First-principles data

Compound  Symmetry  System  Functional  Remark  Formation energy per atom [eV per atom]  experimental value
Ti2C  P-3m1  -  MACE-MPA-0 (machine-learned potential)  -  -0.67  -
rhombohedral InScO3  R3c  -  LDA  doubtful: it includes the strain energy of another functional's geometry  -2.86  -
rhombohedral NiPtCoSi3  R3m  -  MS2  doubtful: it includes the strain energy of another functional's geometry  -0.22  -
tetragonal HgBeGe2As4  I-4  -  WC  doubtful: it includes the strain energy of another functional's geometry  -0.04  -
tetragonal germanium disulfide (GeS2)  I-42d  -  r2SCAN  -  -0.41  GeS2 (P21/c): formation enthalpy = -125 kJ/mol (at 298 K, by fluorine bomb calorimetry)
CrFeIr6  P4/mmm  1 + 1 superlattice  SevenNet-0 (machine-learned potential)  -  -0.17  -
ScCoBC  Pmm2  3 + 3 superlattice  MACE-MPA-0 (machine-learned potential)  -  -0.34  -
monoclinic SnPb3SeSTe2  Cm  1:1 superlattice  WC  doubtful: it includes the strain energy of another functional's geometry  -0.40  -
full-Heusler AlFeCo2  -  -  RPA@PBEsol  doubtful: it includes the strain energy of another functional's geometry  -0.32  AlFeCo2 (alloy, Pm-3m): formation enthalpy = -90 kJ/mol (298 K, high-temperature direct synthesis calorimetry)
SnPtSSe3  Cm  -  r2SCAN+D3(BJ)  -  -0.49  -
tetragonal ReLaRb2N4  I-4  -  SevenNet-0+D3(BJ) (machine-learned potential)  -  -0.74  -
tetragonal CuRuPdHf  P4/mmm  2:2 superlattice  LDA  doubtful: it includes the strain energy of another functional's geometry  -0.47  -
InSH  Pm  -  RPA@r2SCAN  -  -0.47  -
tetragonal RhCaO  P4_2/mmc  -  r2SCAN  -  -1.41  -
monoclinic Co2Fe3Mn3  P2_1/m  2:2 superlattice  PET-OMat-S (machine-learned potential)  -  0.01  -
monoclinic AuCuS2F2  P2/c  2:2 superlattice  LDA  -  -0.72  -